Computed values

crystal & symmetry & functional & average volume per atom [A^3/atom] & measured \\
\hline
tetragonal AlAgTe2 & P-42_1m, No. 113 & DFT (LDA) & 24.6 & AlAgTe2 (I-42d): volume 29.31 Å³/atom (diffraction) \\